CaY2Be2P4ON10 (P4bm, No. 100) was studied in DFT-HSE06, where its theoretical VBM–CBM gap equals 4.54 eV. LiZnN (Pnma, No. 62) was studied in DFT-r2SCAN, where its E_form equals -0.35 eV/atom. Experiment gives LiZnN (F-43m) a formation enthalpy of -137 kJ/mol (powder, high-temperature oxide melt drop solution calorimetry). Li3Ba3YSc2O9 (C2221, No. 20) was studied in G₀W₀@r2SCAN, where its quasi-particle gap from single-shot GW equals 5.13 eV. Within DFT-r2SCAN, Sn2Ta2O7 (P21/c, No. 14) is found to have a net magnetization of 0.00 μ_B/atom. LiMg7GeV15O32 (R3, No. 146) was studied in r2SCAN+U, where its volume equals 10.6 Å³ per atom. Within r2SCAN+rVV10, Ti5Re3Cd2 (P4mm, No. 99) is found to have a volume of 16.5 Å³ per atom. The (010) face of Ir3Sb3Te8 (Cmcm, No. 63) was studied in RPBE, where its CO adsorption energy (RPBE) equals -0.01 eV, its COOH adsorption energy (RPBE) equals 0.45 eV and its RPBE adsorption energy difference (CO minus COOH) equals -0.46 eV. Within optB86b-vdW, AgSb16F47 (P1, No. 1) (no spin) is found to have a density ρ of 4.67 g/cm3. MgAl3As3Te (P3m1, No. 156) was studied in r2SCAN+rVV10, where its volume equals 23.6 Å³ per atom. Within r2SCAN+U, Ti18Ta2O41 (C2) is found to have a bulk modulus of 199 GPa. Within r2SCANh, MnO2 (Pbca, No. 61) is found to have a theoretical Eg^dir of 2.03 eV, a density ρ of 5.08 g/cm3 and an energy above the convex hull of competing phases of 45 meV/atom. When MnO2 (P42/mnm) is measured, the band gap is 0.26 eV (powder). When MnO2 (pyrolusite, P42/mnm) is measured, the density is 5.233 g/cm³. Interstitial H in Be7Si7B2As16 (P-4) was studied in the study of a defect (r2SCAN, against HSE06's band edges), where its mid-gap defect formation energy in the most favourable chemical-potential limit equals 1.46 eV. Within r2SCAN+rVV10, BaAc9ON8H (P4/mmm) is found to have a density ρ of 9.21 g/cm3, an energy above the convex hull of competing phases of 49 meV/atom, a cohesive energy (E_coh) of 5.42 eV/atom and an electronic density of states at the Fermi level N(EF) of 0.15 per eV per atom. Zr2Ge3 (Pmmn) (slab: large) was studied in RPBE (remark: +0.61 eV on another face), where its RPBE ΔΔE_ads (H − OH) equals 0.84 eV. Ba3GeO (Pbcm) was studied in r2SCAN+rVV10, where its modulus of rigidity (G) equals 24 GPa and its elastic modulus (E) equals 60 GPa. ordered In0.5Al1.5O3 (R3, No. 146) was studied in r2SCANh, where its theoretical Eg^dir equals 5.56 eV, its density ρ equals 5.19 g/cm3 and its energy above the convex hull of competing phases equals 63 meV/atom. AgAsS2 (P-1, No. 2) (no spin) was studied in r2SCAN+rVV10, where its density ρ equals 4.61 g/cm3 and its cohesive energy (E_coh) equals 3.24 eV/atom. When AgAsS2 (smithite, C2/c) is measured, the density is 4.9 g/cm³. Within HSEsol, Cs17Pr18CuS36 (Amm2) is found to have a density ρ of 4.52 g/cm3 and an energy above the convex hull of competing phases of 21 meV/atom. Within DFT-r2SCAN, TiMnCo (Cmcm, No. 63) is found to have a mean E_vac for a set of vacancies of 2.54 eV. Within r2SCAN+U, Mg3Ni(O2)4 (R-3, No. 148) is found to have a modulus of rigidity (G) of 93 GPa and an elastic modulus (E) of 232 GPa. Within r2SCAN+rVV10, Cs4Hf5O12 (P-3m1, No. 164) is found to have a net magnetization of 0.00 μ_B/atom. Within DFT-r2SCAN, Bi10As14O35 (P1, No. 1) is found to have a density ρ of 6.47 g/cm3, an energy above the convex hull of competing phases of 25 meV/atom and a cohesive energy (E_coh) of 4.05 eV/atom. CrSbSe3 (Pnma) was studied in r2SCAN+rVV10, where its maximum on-site magnetic moment equals 2.91 μB, its magnetization equals 0.30 T and its energetic preference for ferromagnetism over the lowest-lying alternative ordering equals 2 meV per magnetic atom. Measurements on it find a saturation moment per atom of 0.6 μB (polycrystal, saturation magnetisation by VSM at 1.8 K). Within r2SCAN+rVV10, MgZn3TeS3 (Cm, No. 8) is found to have a modulus of rigidity (G) of 27 GPa and an elastic modulus (E) of 72 GPa.